Simulation summary

* Y2GaN3 (space group I4/mmm): WC compression modulus 161 GPa
* zinc(II) sulfide (ZnS) (space group P6_3/mmc), initialized in the P63/mmc phase: PBE+D3(BJ) formation enthalpy -0.60 eV atom⁻¹; vs expt.: ZnS (zinc blende, F-43m): formation enthalpy = -49.2 kcal/mol (298 K)
* CuIr (space group R-3m), initialized in the C2/m phase: PBEsol (remark: doubtful) mean density of states in a window of roughly ±0.2 eV centred on E_F 1.107 states/eV per atom, energy relative to the CuPt-type phase -10.10 meV per atom
* SnSiO4 (space group P2), +2.4% biaxial strain in the (100) plane: PBEsol length of lattice vector a 5.663 Å, b-axis lattice constant 5.396 Å, lattice parameter c 8.600 Å, crystal density 4.044 g cm⁻³, ⟨d_NN⟩ 1.722 Å, distance from silicon to the closest atom in its first coordination shell 1.628 Å
* NbTa3O8 (space group C2/m): MACE-MPA-0 (machine-learned potential) minimum optical phonon frequency ω_min at the Γ point (imaginary modes negative) -141.4 1/cm
* NbHfN2 (space group P3m1): r2SCAN calculated bandgap energy 0.00 eV
* hexagonal close-packed iridium: PBE cell volume per atom 14.6 Å³ per atom; vs expt.: Ir (Fm-3m): volume = 14.15 Å³/atom (diffraction)
* GeSi2N4 (space group Pm), +1.5% shear, axes [010] and [100]: HSE06@PBE calculated smallest valence-to-conduction band gap at the same k-point 5.164 eV
* Sc2AsPO8 (space group I-4m2), biaxially strained by -1.5% in the (001) plane: mBJ m_e* 0.89 m_e
* CaF2-type cobalt disilicide, uniaxial strain ∥ [110]: +1.5%: MACE-MPA-0 (machine-learned potential) energy relative to the unstrained structure 1.819 meV per atom, uniaxial stress σ (positive in tension) 2.991 GPa
* YGaN2 (space group P3m1): PBE crystal density 5.116 g cm⁻³, ⟨d_NN⟩ 2.044 Å, length of lattice vector a 3.561 Å, lattice parameter c 5.516 Å, mean bond length between the Y site and its 4 nearest neighbours 2.216 Å
* ScFeLa2O6 (space group R-3), uniaxial strain ∥ [0001]: +1.5%: PET-OMat-S (machine-learned potential) cell volume per atom 12.9 Å³ per atom
* Ni5Pt2Fe (space group P4/mmm), biaxially strained by -0.75% in the (001) plane: PBEsol calculated bandgap energy 0.00 eV
* Cd3Zn3S4Se2 (space group P3m1), -3% biaxial strain in the (0001) plane, other dimensions held: HSE06@PBE calculated bandgap energy 1.54 eV
* bismuth arsenide (BiAs) (space group P6_3/mmc): PBEsol energy relative to the R3m phase 101.3 meV per atom
* SnCdO2 (space group P4mm), at p = 2 GPa: r2SCAN+D3(BJ) cell volume per atom 15.9 Å³ per atom
* lead zirconium oxide (PbZrO3) (space group P4mm), biaxially strained by -2% in the (001) plane: HSE06@PBE calculated bandgap energy 3.14 eV
* stannic fluoride (SnF4) (space group I4/mmm), ε_biax = +1.6% in the (001) plane, all other strains zero: HSE06@PBE calculated bandgap energy 5.50 eV
* SnSiS2Se2, sheet, on the lattice of SnGeS2Se2: PBE ⟨d_NN⟩ 2.468 Å, geometric thickness (center to center of the outermost atoms) 2.916 Å, mean bond length between the Si site and its 6 nearest neighbours 2.470 Å
* NbTi3 (space group I4/mmm): PBE cell volume per atom 17.5 Å³ per atom
* In3PAsSb (space group Imm2), biaxially strained by -0.75% in the (100) plane: AM05 cell volume per atom 29.6 Å³ per atom
* InBNAs (space group P3m1): r2SCAN compression modulus 123 GPa
* PbSrTi2O6 (space group P4mm): MACE-MPA-0+D3(BJ) (machine-learned potential) minimum optical phonon frequency ω_min at the Γ point (imaginary modes negative) -87.69 1/cm
* La3ScO6 (space group R3): PBEsol cell volume per atom 17.2 Å³ per atom
* Zr2AlLiO6 (space group Pmm2): PBE formation enthalpy -2.79 eV atom⁻¹
* TiSc2SrO6 (space group R32): BLYP cell volume per atom 13.4 Å³ per atom
* L12 MnPt3 (space group Pm-3m): r2SCAN mean density of states in a window of roughly ±0.2 eV centred on E_F 0.679 states/eV per atom, near-E_F spin polarization 16.09 %, largest on-site spin moment 4.055 Bohr magnetons; vs expt.: ordered moment = 3.6 μB (for Mn, 77 K, neutron diffraction with magnetization)
* GaInS3 (space group R-3), uniaxial ε_[0001] = +1.5%, ε_⊥ = 0: PBE ⟨d_NN⟩ 2.482 Å, distance from sulfur to the closest atom in its first coordination shell 2.457 Å, longest S bond length in the first coordination shell 2.776 Å
* MnSO4 (space group Cmcm): PBE net magnetization 0.83 μB per atom
* NiHf3Si4 (space group Pm), biaxially strained by +2.25% in the (010) plane: PW91+SOC mean density of states in a window of roughly ±0.2 eV centred on E_F 0.519 states/eV per atom
* Ge3Si (space group R3m): LDA (remark: doubtful: the gap is so narrow that the bands may be crossed or inverted) calculated bandgap energy 0.11 eV
* Mo2SeTe3, freestanding sheet: HSE06@PBE calculated bandgap energy 1.57 eV